In the lab, CuScO2 (R-3m) shows a volume of 12.75 Å³/atom (diffraction). Calculations on delafossite CuScO2 in R-3m, no. 166 with r²SCAN yield a volume of 12.7 Å³/atom.

With r²SCAN+rVV10, we obtain for cinnabar HgTe in P3121 a mean surface energy of the equilibrium shape of 0.31 J/m², a share of the equilibrium shape on its main form of face of 40 %, a flatness of the equilibrium shape of 1, an elongation of the equilibrium shape of 1.2, a sphericity of the equilibrium shape of 0.94 and a formation energy of a 5 nm particle of -0.075 eV per atom.

Calculations on hexagonal Mo2Tc2C3 in P-6m2, no. 187 with r²SCAN yield a formation energy of -0.11 eV/atom.

Calculations on orthorhombic Ba16LaCu7TaTe7O48 in Cmmm, no. 65 with r²SCAN+U yield a formation energy of -2.25 eV/atom.

With r²SCAN+rVV10, we obtain for the (121) face of orthorhombic Pb4Bi5Te5 in Imm2, no. 44 (remark: perhaps lowered by a distortion) a surface energy of 0.38 J/m2.

With r²SCAN, we obtain for rhombohedral Ge5V6O25 in R-3, no. 148 a formation energy of -2.17 eV/atom.

Calculations on the (001) surface of MgB2C2 in P2221 with GGA-PBEsol yield a surface energy of 1.47 J/m2.

In the lab, Zn(OH)2 (P212121) shows a formation enthalpy of -639.06 kJ/mol (epsilon). Calculations on orthorhombic Zn(OH)2 in P2_12_12_1, no. 19 with r²SCAN yield a formation energy of -1.28 eV/atom.

Calculations on tetragonal NbRh4Zn2Ga in P4/mmm, no. 123 with r²SCAN yield a volume of 13.9 Å³/atom.

With a Pourbaix diagram (r²SCAN+rVV10, with tabulated energies of ions and oxides), we obtain for trigonal Ba2Pt in P-3m1, no. 164 (pH: 7) a driving force to decompose in water at pH 7 and 1.23 V of 4.84 eV per atom, a share of its atoms other than O and H that dissolve or leave as gas at pH 7 and 1.23 V of 67 % and a volume of the solids with oxygen that it turns into at pH 7 and 1.23 V, over its own of 0.2.

With optB86b-vdW, we obtain for příbramite (CuSbSe2) a volume of 23.2 Å³/atom.

In the lab, GaAsO4 (hexagonal, P3121) shows a density of 4.2 g/cm³ (calculated from X-ray cell). Calculations on triclinic GaAsO4 in P-1, no. 2 with r²SCAN yield a density of 4.86 g/cm³ and a cohesive energy of 4.47 eV/atom.

Calculations on tetragonal LiTaTeO6 in P4_2nm, no. 102 with r²SCAN yield a density of 6.81 g/cm³, an energy above competing phases of -35 meV/atom and a cohesive energy of 5.31 eV/atom.

Calculations on YAg3Si2O7 in P63/m with HSE06 yield a theoretical least direct gap of 2.96 eV.

With r²SCAN+rVV10, we obtain for rhombohedral ordered Ge0.25Si0.75 in R-3m, no. 166 a theoretical band gap of 0.66 eV.

Calculations on trigonal GeNF in P-3m1, no. 164 with r²SCAN yield an electronic permittivity by r2SCAN of 3.34.

Calculations on SrSmSbS4 in Pnma with r²SCAN+rVV10 (remark: 4f moments left out) yield a magnetic moment of 0.00 μB/atom.

With r²SCAN, we obtain for rhombohedral PbHf4SnN3 in R3m, no. 160 a bulk modulus of 79 GPa.

Calculations on the (001) face of triclinic Ba32Ga12O in P1, no. 1 with RPBE (remark: relaxed again to a volume 12% larger than its try's) yield an adsorption energy of H by RPBE of -0.61 eV, an adsorption energy of NH by RPBE of -0.84 eV and an adsorption energy of H less that of NH by RPBE of 0.23 eV.

With r²SCAN, we obtain for K3Cu3W2S7 in P21 a shear modulus of 14 GPa and a Young's modulus of 35 GPa.

With r²SCAN+rVV10, we obtain for the (001) face of orthorhombic CsIn2GaTh3Te3 in Immm, no. 71 (same orientation, cut at a different position) a surface energy of 0.42 J/m2.

With GGA-PBEsol, we obtain for monoclinic Ti2Rh3Ga in C2/m, no. 12 a shear modulus of 76 GPa and a Young's modulus of 205 GPa.

With r²SCAN, for its lowest face, we obtain for cubic ZrRe24Ga4 in I-43m, no. 217 a surface energy of 2.44 J/m² and a work function of 4.73 eV.

With r²SCAN, we obtain for trigonal Ba7Ta8O24 in P-3m1, no. 164 a volume of 14.1 Å³/atom.

Calculations on Ga2BAs3 in Cmc21 with r²SCAN yield a density of 5.39 g/cm³, an energy above competing phases of 89 meV/atom and a cohesive energy of 3.67 eV/atom.

Calculations on cubic NbCo2 in Fd-3m, no. 227 with LDA yield a density of 9.79 g/cm³, an energy above competing phases of 24 meV/atom and a states at Fermi level of 1.42 per eV per atom.

Calculations on the (210) face of orthorhombic ZrRhAs in Pnma, no. 62 with r²SCAN yield a work function of 4.08 eV.

With r²SCAN+rVV10, we obtain for triclinic Rb3LiHf11Te24 in P-1, no. 2 a density of 6.63 g/cm³ and a cohesive energy of 4.56 eV/atom.

With r²SCAN+U, we obtain for tetragonal LiAlV4O8 in I-4, no. 82 a theoretical least direct gap of 1.40 eV.

Calculations on orthorhombic Li2AgSb in Cmcm, no. 63 with r²SCANh yield a theoretical least direct gap of 0.86 eV, a density of 4.89 g/cm³ and an energy above competing phases of 45 meV/atom.

Calculations on the (110) face of orthorhombic AcAl3 in Cmcm, no. 63 with r²SCAN yield a surface energy of 1.02 J/m2.

Calculations on hexagonal Zr3N in P6_322, no. 182 with LDA yield a volume of 17.4 Å³/atom.